compound & space group & case & functional & remark & result & measured \\
\hline
Nb$_2$LiKO$_6$ & R3 & - & MACE-MPA-0 (machine-learned potential) & - & elastic modulus C$_{11}$ 89.93 GPa; elastic modulus C$_{12}$ 11.53 GPa; elastic modulus C$_{13}$ 14.86 GPa; elastic modulus C$_{33}$ 158.2 GPa; elastic modulus C$_{44}$ -83.43 GPa & - \\
VAl & P$\bar{6}$m2 & - & rVV10 & - & DOS within ~0.2 eV of E$_F$ 0.713 states/eV per atom; average v$_F$ 3.571 10⁵ m/s & - \\
ordered Ge$_{0.5}$Si$_{0.5}$O$_2$ & I4$_1$md & +0.75% uniaxial strain along [001] & rigid-ion Morse (force field) & - & atomic volume 8.9 Å3/atom & - \\
CuAl$_2$ (copper dialuminide) & I4/mmm & - & GGA-PBE & - & atomic volume 14.8 Å3/atom & CuAl2 (I4/mcm): volume 14.96 Å³/atom (diffraction) \\
CuCrO$_2$ (cuprous chromite) & C2/m & -0.5% biaxial strain in the (001) plane & PW91 & - & magnetic moment 0.00 μB per atom & - \\
Pb$_8$LaCa$_3$ & P$\bar{4}$m2 & - & r²SCAN & - & atomic volume 33.7 Å3/atom & - \\
Mg2Cr2MnO8 & Pmn21 & - & r²SCAN & - & maximum local spin moment 2.960 μB & - \\
TlBr (thallium bromide) & - & freestanding sheet, +3.2% biaxial strain in its plane & PET-OMAD-S (machine-learned potential) & without LO-TO splitting & highest-frequency Γ mode without LO–TO splitting 115 cm^-1 & - \\
BiCuS$_2$ & P3m1 & - & rev-vdW-DF2 & - & DOS within ~0.2 eV of E$_F$ 0.522 states/eV per atom; average v$_F$ 3.687 10⁵ m/s & - \\
ordered Sc$_{0.5}$Al$_{0.5}$N & Imma & - & GGA-PBEsol & - & total-energy difference E − E(ordered P4/mmm) -50.89 meV/atom & - \\
Ba2HfZrO6 & P4/mmm & on the lattice of Pb2HfZrO6 & GGA-PBEsol & doubtful & reciprocal of the direction-averaged inverse hole effective mass 1.222 m₀ & - \\
AuCu5Sn6 & P-3m1 & +0.75% uniaxial strain along [0001] & optB86b-vdW & - & DOS within ~0.4 eV of E$_F$ 0.330 states/eV per atom & - \\
PtIrNa$_8$O$_8$ & P4/m & +2.4% uniaxial strain along [110] & GGA-PBEsol & - & lattice constant c 4.654 Å; ρ$_{calc}$ 4.813 g/cm³; mean nearest-neighbour distance 2.094 Å; shortest Pt nearest-neighbour distance 1.965 Å; maximum first-shell Pt–neighbour separation r$_{max}$ 1.966 Å; mean transverse normal strain -0.347 % & - \\
Pb$_2$SnCGe$_2$ & I$\bar{4}$m2 & - & GGA-PBE & doubtful: it includes the strain energy of another functional's geometry & E$_{form}$ 0.69 eV/atom & - \\
cubic perovskite NbSrO$_3$ & - & - & GGA-PBE & - & compression modulus 174 GPa & - \\
SrTiO$_3$ (strontium titanate) & P4/mbm & +1.6% biaxial strain in the (110) plane, other dimensions held & PET-OMAD-S+D3(BJ) (machine-learned potential) & - & strain energy 7.919 meV/atom; average in-plane normal stress (+ tensile, − compressive) 6.564 GPa & - \\